| Crystal | Symmetry | System | Theory | Remark | Result | experimental value |
|---|---|---|---|---|---|---|
| Ba2GaTaO6 | Fm-3m | - | HSE | - | calculated least direct gap 5.53 eV | - |
| NaMn2CuAs2 | Pmmn | - | r²SCAN | - | calculated least direct gap 0.95 eV | - |
| ZnCrVO5 | C2/c | - | r2SCAN+U | - | calculated least direct gap 1.61 eV | - |
| Cs2Ni(CN)3 | I-4 | - | r²SCAN | - | calculated least direct gap 2.94 eV | - |
| LiB3O4F2 | P-4 | - | rev-vdW-DF2 | - | calculated least direct gap 6.24 eV | - |
| Ba2YBiO6 | C2/m | - | r2SCANh | - | calculated least direct gap 3.69 eV; density 7.06 g/cm³; energy above competing phases -96 meV/atom | - |
| La2YCl9 | P6_3 | - | HSE | - | calculated least direct gap 6.25 eV; density 2.92 g/cm³; energy above competing phases 64 meV/atom | - |
| potassium fluorohafnate | Cmcm | - | GGA-PBE | - | calculated least direct gap 6.78 eV | - |
| TeOF2 | P41 | - | HSE | - | calculated least direct gap 5.96 eV | - |
| RbAuS | Pmma | - | HSE | - | calculated least direct gap 2.26 eV | - |
| Sr(IO3)2 | P3 | - | HSE06+D3 | - | calculated least direct gap 5.49 eV; density 4.97 g/cm³; energy above competing phases 54 meV/atom | Sr(IO3)2 (P-1): density 5.04 g/cm³ |
| nickel orthotellurate | R3 | - | r²SCAN | - | calculated least direct gap 1.77 eV | optical gap 2.6 eV (roughly, the onset of strong interband transitions, at 4.2 and 300 K, from optical transmittance, on a single crystal) |
| MgNiMn2F8 | P2 | - | GGA-PBE | - | calculated least direct gap 1.09 eV | - |
| HgW2Se4 | P-3m1 | - | HSE | - | calculated least direct gap 1.13 eV | - |
| KLiMg2P2 | P4/nmm | - | r2SCANh | - | calculated least direct gap 2.72 eV; density 2.01 g/cm³ | - |
| LiNdS2 | C2/m | - | HSE | 4f levels left out | calculated least direct gap 1.88 eV | - |
| Tl3TiOBr5 | P1 | - | r2SCAN+rVV10 | - | calculated least direct gap 2.07 eV | - |
| ditellurium chloride | Pnma | no spin | HSEsol | - | calculated least direct gap 1.77 eV; density 4.62 g/cm³ | Te2Cl (Pnma): density 5.08 g/cm³ (single crystal, X-ray density, X-ray diffraction) |
| YCuS2 | P2_1/c | - | GGA-PBE | - | calculated least direct gap 1.21 eV | - |
| Mg3NiAs2 | P-3m1 | - | HSE | - | calculated least direct gap 0.71 eV | - |
| Cs2ScTlH6 | Fm-3m | - | HSE | - | calculated least direct gap 3.02 eV | - |
| γ-silver(I) tungstate | Fd-3m | - | r2SCAN+U | - | calculated least direct gap 2.08 eV | band gap 3.21 eV (powder, diffuse reflectance) |
| RbCdICl2 | P4/mbm | - | HSE | - | calculated least direct gap 2.88 eV | - |
| Na4BiO4Cl | C2/m | - | HSE06+D3 | - | calculated least direct gap 3.17 eV; density 4.72 g/cm³; energy above competing phases 66 meV/atom | - |